First-principles data

According to DFT-PBE, TaTi3 (space group Fm-3m, no. 225) has a B0 of 124 GPa.

At the DFT-r2SCAN level, h-ScN (space group P63/mmc) shows a B0 of 172 GPa. In experiments on ScN (Fm-3m), the bulk modulus is 221 GPa (powder, synchrotron XRD in a diamond anvil cell to 53.9 GPa).

At the PET-OMat-S+D3(BJ) (machine-learned potential) level, YSc2InN4 (space group Pmm2, no. 25) shows a B0 of 183 GPa.

According to DFT-r2SCAN, ordered Ga0.5Al0.5N (space group P4/mmm, no. 123) (at the lattice parameters of ScAlN2) has a B0 of 146 GPa.